DFT results

When sodium nitrite (#44) (ε_[010] = +1.6%, uniaxial) is calculated with CHGNet 0.3.0 (machine-learned potential), the E(ε) − E(0) is 0.461 meV per atom and the stress along the uniaxial loading direction (positive for tension) is 0.421 GPa.
When Ga5AlAs6 (#156) ((0001) in-plane biaxial strain of +2.4%) is calculated with DFT-PBEsol, the calculated Eg (direct) is 0.157 eV.
We ran rSCAN on Co3Ni2Ag (#164) and found that its magnetization M is 1.2 μB/atom.
When LaBiSc2O6 (#156) (P = 2.5 GPa) is calculated with CHGNet 0.3.0 (machine-learned potential), the volume is 14 A^3/atom.
We ran DFT-PBE on Zr3Mn3Bi2 (#155) (collinear AFM, moments changing sign from one (0001) plane to the next) and found that its cell parameter a is 7.863 Å, its lattice parameter c is 8.885 Å, its density is 8.970 g/cc and its mean nearest-neighbour distance is 2.786 Å.
When tetragonal tungsten trioxide (#130) is calculated with DFT-HSE06, the calculated Eg (direct) is 2.166 eV. In the lab, WO3 (P21/c) shows a smallest direct gap of 3.5 eV (direct optical gap, photoelectrochemical).
We ran GW (G0W0 from PBE) on KSnAs (#186) and found that its calculated Eg (direct) is 0.882 eV.
We ran DFT-r2SCAN on Hf4Ti3N7 (R-3m) (+3% uniaxial strain along [0001]) and found that its average DOS within approximately ±0.4 eV of the Fermi level is 0.353 states/eV per atom, its E(ε) − E(0) is 11.12 meV per atom and its stress along the uniaxial loading direction (positive for tension) is 10.93 GPa.
We ran DFT-PBE on Pb2HgTe3 (#44) and found that its density is 8.008 g/cc, its mean nearest-neighbour distance is 3.057 Å, its cell parameter a is 4.679 Å, its b is 18.96 Å, its lattice parameter c is 4.665 Å and its average Pb-site bond length (4 nearest neighbors) is 3.224 Å.
When Co (Fm-3m) (+0.75% uniaxial strain along [111]) is calculated with DFT-PBE, the cell parameter a is 3.523 Å, the density is 8.953 g/cc, the mean nearest-neighbour distance is 2.484 Å, the shortest bond length from Co to its first coordination sphere is 2.484 Å, the maximum first-shell bond length around cobalt is 2.499 Å and the mean ε_trans is -0.165 %. Experimentally, unstrained Co (alpha, fcc, Fm-3m) has a = 3.537 Å. Experimentally, unstrained Co (α, fcc, Fm-3m) has a density of 8.7 g/cm³ (high-temperature phase).
We ran DFT-PBE on rocksalt scandium nitride (#225) and found that its E_form is -2.2 eV/atom. When it is measured, the formation enthalpy is -284.5 kJ/mol (single crystal, 298 K).
When InGa2PAs2 (#156) (ε_[11-20] = +3%, uniaxial) is calculated with PET-OMat-S (machine-learned potential), the E(ε) − E(0) is 5.459 meV per atom and the stress along the uniaxial loading direction (positive for tension) is 2.373 GPa.
When cobalt aluminide (#166) (FM state) is calculated with DFT-r2SCAN (remark: doubtful: it includes the strain energy of another functional's geometry), the E_form is -0.2 eV/atom. In the lab, CoAl (Pm-3m) shows a formation enthalpy of -108 kJ/mol (give or take 0.03, by calorimetry, though another measurement gave -0.694 eV).
When EuLu2Se4 (#62) is calculated with PBE+U, the cell parameter a is 12.49 Å, the b is 4.075 Å and the lattice parameter c is 14.75 Å.
When a freestanding sheet of ZrSnS4 is calculated with PW91, the calculated Eg (direct) is 0.819 eV.
When ZnSnO3 (R32) is calculated with DFT (LDA), the mh* (harmonic average over directions) is 1.730 mₑ.